Simulation summary

YAlSi (110) surface (Cmcm), 11.2-Å-thick slab | PBE | work function 4.00 eV
orthorhombic platinum silicide (001) surface, 12.0-Å-thick slab | PBE | mean distance to the nearest neighbour 2.420 Å | distance between the film's outermost nuclei 10.98 Å | shortest distance between two atoms 2.381 Å
ferroelectric LiNbO3 (R3c) | WC (remark: doubtful: it includes the strain energy of another functional's geometry) | formation energy -2.65 eV per atom [experimental value: formation enthalpy -1342 kJ/mol, or -2.782 eV/atom (rhombohedral, powder, 298 K, oxide melt solution calorimetry with thermochemical cycle)]
PtSi2C2Sn (Imm2) | PBE | lattice constant a 3.075 Å | lattice constant b 3.221 Å | lattice constant c 17.41 Å | density 7.592 g/cm³ | mean distance to the nearest neighbour 2.009 Å | shortest distance between two atoms 1.860 Å
Ge15Si (P3m1) | HSE06 | calculated widest gap near the Fermi level 0.376 eV | calculated gap between filled and empty levels 0.376 eV
antifluorite potassium oxide (110) surface (Fm-3m), 9.0-Å-thick slab | r2SCAN+D3(BJ)-ATM | ionization potential 2.47 eV
K4ZnCSe (11-20) surface (R3m), 11.1-Å-thick slab | PBE | calculated band gap 0.00 eV
CsCuCl2Br (Cmcm) | r2SCAN+D3(BJ)-ATM | density of states within about 0.2 eV of the Fermi level 0.595 states/eV per atom | spin polarisation near the Fermi level -99.47 % | largest spin moment on one atom 0.565 μB
In4Se3S (C2/m) | LDA | mean electron effective mass 0.07 electron masses
tantalum disulfide (R-3m), nanosheet, 4-layer-thick film | PBE+D3(BJ) | cleavage energy 0.63 J/m²
SnGeSb4Te8 (P2/m) | r2SCAN | volume 30.7 Å³ per atom
GeSiO4 (110) surface (C2221), 10.0-Å-thick slab | PW91 | calculated smallest direct gap 3.913 eV
CdPb2Cl6 (P-31m) | PET-OMat-S (machine-learned potential) | shear modulus (Hill average) 10.84 GPa | Young's modulus (Hill average) 29.25 GPa | elastic constant C11 48.39 GPa | elastic constant C12 28.42 GPa | elastic constant C13 26.02 GPa | elastic constant C33 37.34 GPa
RhCo4 (110) surface (I4/m), 11.9-Å-thick slab | PBEsol | work function 4.39 eV
Ag5Cu2Al5 (P3m1), Pb-for-Ag substitution (next to 6 Ag and 6 Al), Pb doping level: 6.67% | PBE | density of states within about 0.4 eV of the Fermi level 0.311 states/eV per atom
TaNbO5 (Pm), neutral Ta self-interstitial, 28 atoms/cell | PBE (remark: doubtful: the moment doesn't fit the electron count, so bands are partly filled on this k-mesh) | calculated widest gap near the Fermi level 2.140 eV | calculated gap between filled and empty levels 0.000 eV
InGaAs2 (100) surface (C2), 21.1-Å-thick slab | MACE-MPA-0 (machine-learned potential) | surface energy 0.49 J/m²
Sc2GaAlO6 (Cm) | MACE-MPA-0 (machine-learned potential) | formation energy -3.05 eV per atom
L12 Pd3Fe (Pm-3m), (111) surface, 4.4 Å film | PBE (remark: doubtful: it includes the strain energy of another functional's geometry) | surface energy 1.53 J/m²
Cd3HgSeTe3 (11-20) surface (R3m), 9.1-Å-thick slab | PBEsol | mean distance to the nearest neighbour 2.713 Å | distance between the film's outermost nuclei 7.573 Å | shortest distance between two atoms 2.600 Å
MgZnO2 (Cmmm), (010) surface, 15.4 Å film | LDA | surface energy 3.48 J/m²
SiC (C2/m) | r2SCAN | lattice constant a 10.14 Å | lattice constant b 3.095 Å | lattice constant c 5.589 Å
WMoSeTe3 (C2/m), sheet, 2 layers | HSE06@PBE | calculated band gap 1.38 eV
Cu3Ti-type Cu3Sn | PBEsol | volume 13.9 Å³ per atom [experimental value: volume 14.05 Å³/atom (diffraction)]